Simulation summary

[r²SCAN+D3(BJ)] C14H4Te12 (P-1): cell volume per atom = 20.9 Å^3/atom
[HSE] PtIrGdCa (Amm2): calculated E_gap = 0.00 eV
[HSE] Ta2N (P-31m), -0.75% biaxial strain in the (0001) plane: average DOS within approximately ±0.2 eV of the Fermi level = 0.261 states/eV per atom, strain energy = 2.687 meV atom⁻¹, mean in-plane stress σ∥ (positive = tensile) = -4.097 GPa
[GGA-PBEsol] cherepanovite (rhodium monoarsenide), uniaxial strain ∥ [001]: +0.8%: cell volume per atom = 15.4 Å^3/atom [experiment: unstrained RhAs (Pnma): volume 15.09 Å³/atom (diffraction)]
[r²SCAN] Cu4PtNi3 (P2/m): enthalpy of formation = -0.01 eV per atom
[HSE06+D3] C6H3I3 (C2/c): average distance from the I site to its first coordination shell = 2.081 Å
[rVV10] C7H13ClN2O5 (P21/c), +2.4% shear strain between [001] and [010]: strain energy = 0.082 meV atom⁻¹, τ_shear = 0.077 GPa
[GGA-PBEsol] CaAsF (Cmcm): enthalpy of formation = -2.28 eV per atom
[r²SCAN+rVV10] Fe7Co (Fm-3m): cell volume per atom = 11.8 Å^3/atom
[r²SCAN] ordered Ga0.5Al0.5P (R3m), fixed GaAlAs2 cell: electron band mass = 0.13 m_0
[PBEsol+DMFT] Zr2WNbS8 (P3m1), under 1 GPa pressure: calculated E_gap = 0.00 eV
[TM] tungsten(IV) selenide (P-6m2), +1.5% equibiaxial strain in (0001): hole effective mass mh* harmonically averaged over directions = 0.890 m_0 [experiment: WSe2 (1H monolayer, P63/mmc): hole mass 0.4 m_e (monolayer, doped, scanning SET compressibility)]
[HSE] Pt5Co3 (P4/mmm): magnetization M = 1.00 μ_B/atom
[GGA-PBEsol] Ni2Cu7Sn3 (P3m1), at 5 GPa: average DOS within approximately ±0.4 eV of the Fermi level = 0.307 states/eV per atom
[HSE] SnZrHf4N8 (Amm2), uniaxial strain ∥ [010]: -1.2%: calculated smallest direct gap = 1.375 eV
[r²SCAN+D3(BJ)] PtSn2HfS8 (P2/m): enthalpy of formation = -0.85 eV per atom